[DFT (PBE)] AgMg3, (0001) film, about 12 Å thick: calculated band gap Eg = 0.00 eV
[HSE06@PBE] Sb4Se3Te3 (Cm), sheet, 2 layers: calculated band gap Eg = 0.57 eV [measured: bulk Sb2Se1.5Te1.5 (alloy): optical gap = 0.09 eV (optical properties)]
[DFT (PBEsol)] NbW (Cmmm), (010)-oriented surface, 4.5-Å-thick slab: calculated band gap Eg = 0.00 eV
[DFT-LDA] RuIrO4 (P-42_1m), (100)-oriented surface, 8.9-Å-thick slab: calculated band gap Eg = 0.00 eV
[DFT-LDA] wurtzite ZnSe (P63mc), (10-10) surface, 13.8 Å film: calculated band gap Eg = 1.51 eV [measured: bulk ZnSe (wurtzite, P63mc): band gap = 2.8 eV]
[DFT (PBEsol)] MgO (Fm-3m), (001) surface, 6.3 Å film: calculated band gap Eg = 3.54 eV [measured: bulk MgO (rock salt, Fm-3m): band gap = 7.83 eV]
[r2SCAN meta-GGA] W2MoReS8 (Pmm2): calculated band gap Eg = 0.00 eV
[PBE+D3] wurtzite CuI (P63mc): calculated band gap Eg = 1.59 eV [measured: CuI (sphalerite, F-43m): band gap = 3.06 eV (298 K)]